Simulation summary

Task: estimate the MACE-MPA-0 (machine-learned potential) result for hexagonal Mn₂SbCl in No. 187 (remark: without LO-TO splitting).
Answer: maximum zone-center phonon frequency (no LO-TO splitting) 143 1/cm

Task: estimate the PBE result for LuAlO3 in C2/m (at 6 GPa).
Answer: maximum first-shell bond length around oxygen 2.374 Å and relative volume change -4.082 %

Q: What does PBEsol give for rhombohedral Pb₇S₄Se₃ in No. 166 (under uniaxial strain of -1% in the [112̄0] direction)?
A: The length of lattice vector c is 72.82 Å, the ρ is 8.079 g/cc, the average nearest-neighbor distance ⟨d_NN⟩ is 2.973 Å, the shortest S nearest-neighbour distance is 2.949 Å, the maximum first-shell bond length around sulfur is 2.961 Å and the average Poisson strain is 0.324 %.

Task: estimate the PBEsol result for orthorhombic NbHf₂TiO₈ in No. 47 ((100) in-plane biaxial strain of -1.2%).
Answer: magnetic moment per atom 0.03 μ_B/atom

As measured, SnCu3 (ε) has a formation enthalpy of -31 kJ/mol (298 K).
Task: estimate the PET-OMAD-S (machine-learned potential) result for hexagonal SnCu₃ in No. 194.
Answer: formation enthalpy -0.02 eV atom⁻¹

Q: What does EAM (force field) give for Fe5Co2PdNi2 in P4/mmm (remark: doubtful: it relaxed to a cell whose proportions differ from the given one's by over 8%)?
A: The V/N is 11.8 Å³ per atom.

In the lab, Ta2O5 (phase not stated) shows a band gap of 4.0 eV (n-type).
Task: estimate the rev-vdW-DF2 result for orthorhombic Ta₂O₅ (tantalum pentoxide) in No. 59 ((100) in-plane biaxial strain of -2.25%).
Answer: calculated energy gap 2.07 eV

Task: estimate the MACE-MPA-0 (machine-learned potential) result for breithauptite (nickel antimonide) (under uniaxial strain of -1% in the [0001] direction).
Answer: strain energy 0.857 meV atom⁻¹ and axial stress under uniaxial loading (tensile positive) -1.567 GPa

Q: What does PBE give for hexagonal Pd₂Ge in No. 194 (at 3 gigapascals)?
A: The calculated energy gap is 0.00 eV.

As measured, CrSBr (Pmmn) has a saturation moment per atom of 0.9167 μB (orthorhombic layered van der Waals, single crystal, in a saturating field, magnetization).
Task: estimate the HSE06 result for CrSBr in Pmmn.
Answer: magnetic moment per atom 1.00 μ_B/atom

Task: estimate the vdW-DF result for tetragonal Hf₂PbBaO₆ in No. 123 ((001) in-plane biaxial strain of -1.6%).
Answer: calculated direct band gap 3.791 eV

Q: What does r²SCAN give for B2 CuY?
A: The V/N is 20.7 Å³ per atom.

As measured, MgSiO3 (ilmenite) has a bulk modulus of 212 GPa (isothermal).
Q: What does MACE-MPA-0+D3(BJ) (machine-learned potential) give for rhombohedral MgSiO₃ (magnesium metasilicate) in No. 155?
A: The bulk modulus K is 215 GPa.

When GeO2 (P3121) is measured, the band gap is 6.6 eV (hexagonal, quartz type).
Task: estimate the LDA result for hexagonal germanium dioxide.
Answer: calculated direct band gap 3.361 eV

Task: estimate the LDA result for cubic Ta₂Zn₂O₇ in No. 227 (at the lattice parameters of Cd₂Ta₂O₇).
Answer: calculated direct band gap 1.622 eV

Q: What does PBE+U give for orthorhombic CoMn₂In₃O₉ in No. 36?
A: The V/N is 11.9 Å³ per atom.

Task: estimate the GW (G0W0 from PBE) result for La2Cl3Br3 in Pm (+5.4% shear strain between [010] and [001]) (remark: doubtful).
Answer: calculated energy gap 7.64 eV

In experiments on unstrained ZnS (F-43m), the volume is 20.51 Å³/atom (diffraction).
Task: estimate the PBE result for zinc blende ZnS in No. 216 (under uniaxial strain of +1.6% in the [001] direction).
Answer: V/N 20.3 Å³ per atom

Task: estimate the PBE result for CdZn3S2Te2 in Cmm2 (+2% biaxial strain in the (010) plane, other dimensions held).
Answer: calculated direct band gap 0.695 eV

Q: What does PBE+U give for cubic lead titanate in No. 221 (relaxed from Pmmm)?
A: The energy per atom referenced to the P4mm structure is 25.48 meV atom⁻¹.

Task: estimate the r²SCAN result for trigonal Ge₇C in No. 156 ((0001)-plane biaxial strain: +1.6%, cell clamped out of plane).
Answer: calculated energy gap 0.00 eV

Q: What does WC give for tetragonal GeBiSbSe₄ in No. 119 (remark: doubtful: it includes the strain energy of another functional's geometry)?
A: The formation enthalpy is -0.20 eV atom⁻¹.

Q: What does PBEsol give for monoclinic MoWSi₄ in No. 12 ((001)-plane biaxial strain: +2.25%, cell clamped out of plane)?
A: The density of electronic states g(E) within roughly 0.2 eV on either side of the Fermi level is 0.113 states/eV per atom.

Task: estimate the PBE result for TiNb2CN2 in I4mm (+1.6% uniaxial strain along [001], other dimensions held).
Answer: density of electronic states g(E) within roughly 0.2 eV on either side of the Fermi level 0.408 states/eV per atom, strain energy 4.443 meV atom⁻¹ and axial stress under uniaxial loading (tensile positive) 8.087 GPa

Q: What does PBE give for L12 Pd₃Ni?
A: The minimum optical phonon frequency ω_min at the Γ point (imaginary modes negative) is 140.0 1/cm.

Q: What does PBEsol give for trigonal TiSiC₂ in No. 156?
A: The V/N is 11.6 Å³ per atom.

Task: estimate the PBE result for ZrHfO4 in P-4m2.
Answer: lattice constant a 3.605 Å, length of lattice vector c 5.255 Å, ρ 8.113 g/cc, average nearest-neighbor distance ⟨d_NN⟩ 2.072 Å, shortest Zr nearest-neighbour distance 2.077 Å and maximum first-shell bond length around zirconium 2.077 Å

Task: estimate the PBEsol result for trigonal SnGe₇ in No. 156 ((0001) in-plane biaxial strain of +1.5%).
Answer: strain perpendicular to the (0001) plane -0.589 %

Q: What does PBE give for tetragonal Ni₉Fe₂Mn in No. 123?
A: The magnetic moment per atom is 1.19 μ_B/atom.

Task: estimate the PET-OMat-S (machine-learned potential) result for tetragonal Ti₃BaO₆ in No. 123 (at 12 gigapascals).
Answer: V/N 11.5 Å³ per atom

Q: What does PBE0@PBE give for rhombohedral Ga₂InN₃ in No. 146 ((0001) in-plane biaxial strain of +1.2%)?
A: The calculated direct band gap is 2.322 eV.

Q: What does LDA give for Ga3AlSb4 in Amm2?
A: The lattice constant a is 4.302 Å, the lattice parameter b is 8.597 Å, the length of lattice vector c is 12.13 Å, the ρ is 5.353 g/cc, the average nearest-neighbor distance ⟨d_NN⟩ is 2.627 Å and the shortest Ga nearest-neighbour distance is 2.622 Å.